According to GGA-PBE, a (010) slab of silver aluminate (Pna2$_1$, orthorhombic) (film thickness 10.3 Å) has an IP of 5.81 eV.
At the SevenNet-l3i5 (machine-learned potential) level, a neutral Ba vacancy in BaSrZn2Ge2 (P-6m2) (24-atom cell, from the pure elements) shows an E$_{form}$ of 2.45 eV.
According to LDA, a Cu substitutional on Mn ($\mathrm{Cu_{Mn}}$) in AlAgMn$_2$ (P4/mmm, tetragonal) (x_Cu = 12.5%) (remark: not the ground state) has an average DOS within approximately ±0.4 eV of the Fermi level of 0.790 states/eV per atom, a spin polarization near the Fermi level of -25.10 %, a cell spin magnetic moment of 18.36 Bohr magnetons and a largest atomic spin magnetic moment of 2.735 Bohr magnetons.
According to GGA-PBE, YAlSi (Cmcm) has an a of 4.006 angstrom, a cell parameter along the b axis of 10.31 angstrom, a cell length c of 5.717 angstrom, a D$_{calc}$ of 4.049 g/cc, an average nearest-neighbor distance of 2.750 angstrom and a shortest nearest-neighbor distance of 2.664 angstrom. In the lab, YAlSi (Cmcm) shows a = 3.995, b = 10.298, c = 5.708 Å (powder XRD refinement, on the paper's own axes).